{"formula": "Ca2H3Br", "sg": "P-3m1", "xc": "r2SCAN", "volume [Å³ per atom]": 15.0}
{"formula": "Mg4Hg6Te3S5Se2", "sg": "C2", "xc": "PBEsol", "volume [Å³ per atom]": 27.7}
{"formula": "WGaSe4", "sg": "C2/m", "xc": "LDA", "volume [Å³ per atom]": 20.5}
{"formula": "Ta3WMo4Ru4Pt4", "sg": "Immm", "xc": "HSE06", "volume [Å³ per atom]": 15.0}
{"formula": "CrW7B8", "sg": "C2", "xc": "PBEsol", "volume [Å³ per atom]": 10.1}
{"formula": "DyMn2Ge2", "sg": "I4/mmm", "xc": "r2SCAN", "remark": "doubtful", "volume [Å³ per atom]": 18.6}
{"formula": "yttrium hypocarbide", "sg": "Fd-3m", "xc": "MACE-MPA-0 (machine-learned potential)", "volume [Å³ per atom]": 22.9, "expt.": "Y2C (R-3m): volume = 22.71 Å³/atom (diffraction)"}
{"formula": "VFe4Pt5", "sg": "P4/mmm", "xc": "SevenNet-l3i5 (machine-learned potential)", "volume [Å³ per atom]": 14.0}
{"formula": "Rh3Sn", "sg": "I4/mmm", "xc": "r2SCAN", "volume [Å³ per atom]": 15.2}
{"formula": "HfTaN", "sg": "P4/nmm", "xc": "PBEsol", "volume [Å³ per atom]": 13.8}
{"formula": "CaPd2Sn", "sg": "Pmmn", "xc": "PBEsol", "volume [Å³ per atom]": 20.6}
{"formula": "NiTi2O5", "sg": "Cmcm", "xc": "r2SCAN", "volume [Å³ per atom]": 11.2}
{"formula": "HfAu5", "sg": "C2/m", "xc": "PBEsol", "volume [Å³ per atom]": 17.5}
{"formula": "TaW3Mo4", "sg": "P2/m", "xc": "PET-OMat-S (machine-learned potential)", "volume [Å³ per atom]": 16.2}
{"formula": "SrCuBiS3", "sg": "P21/m", "xc": "PBEsol", "volume [Å³ per atom]": 23.0}
{"formula": "Hf3RhPd2Al3", "sg": "P-62m", "xc": "PET-OMAD-S (machine-learned potential)", "volume [Å³ per atom]": 16.9}
{"formula": "Ca2SnSe4", "sg": "Pbam", "xc": "r2SCAN", "volume [Å³ per atom]": 26.3}
{"formula": "K2HfH4F2", "sg": "Amm2", "xc": "PBEsol", "volume [Å³ per atom]": 12.5}
{"formula": "TiRu2Si", "sg": "Fm-3m", "xc": "HISS+SOC", "volume [Å³ per atom]": 12.9}
{"formula": "CsTlTe", "sg": "P3m1", "xc": "HSE06", "volume [Å³ per atom]": 47.3}
{"formula": "CdZnTe2", "sg": "Cm", "xc": "Stillinger-Weber (force field)", "volume [Å³ per atom]": 31.0}
{"formula": "Be2CuGaSe4", "sg": "I-42m", "xc": "PET-OMAD-S (machine-learned potential)", "volume [Å³ per atom]": 19.1}
{"formula": "Mg4La2NiAu", "sg": "Amm2", "xc": "MACE-MPA-0 (machine-learned potential)", "volume [Å³ per atom]": 23.8}
{"formula": "NbRu2NiAl2", "sg": "Amm2", "xc": "r2SCAN", "volume [Å³ per atom]": 13.8}
{"formula": "CsLiCdTe2", "sg": "I-4m2", "xc": "r2SCAN", "volume [Å³ per atom]": 34.5}
{"formula": "Ba3Zn4Ge2", "sg": "C2/m", "xc": "r2SCAN", "volume [Å³ per atom]": 27.9}
{"formula": "CoCu2", "sg": "P2/m", "xc": "SevenNet-0 (machine-learned potential)", "volume [Å³ per atom]": 11.5}
{"formula": "La2Zn7Ag", "sg": "Amm2", "xc": "PET-OMat-S (machine-learned potential)", "volume [Å³ per atom]": 20.4}
{"formula": "SiSSe", "sg": "P2_1/c", "xc": "HSE06+D3", "volume [Å³ per atom]": 26.2}
{"formula": "Ni2AuSn2", "sg": "P3m1", "xc": "PBEsol", "volume [Å³ per atom]": 16.7}
{"formula": "IrRhIn2", "sg": "Fm-3m", "xc": "PBEsol", "volume [Å³ per atom]": 16.4}
{"formula": "Mn2Pd3Cu", "sg": "P4/mmm", "xc": "MACE-MPA-0 (machine-learned potential)", "remark": "not the ground state", "volume [Å³ per atom]": 14.8}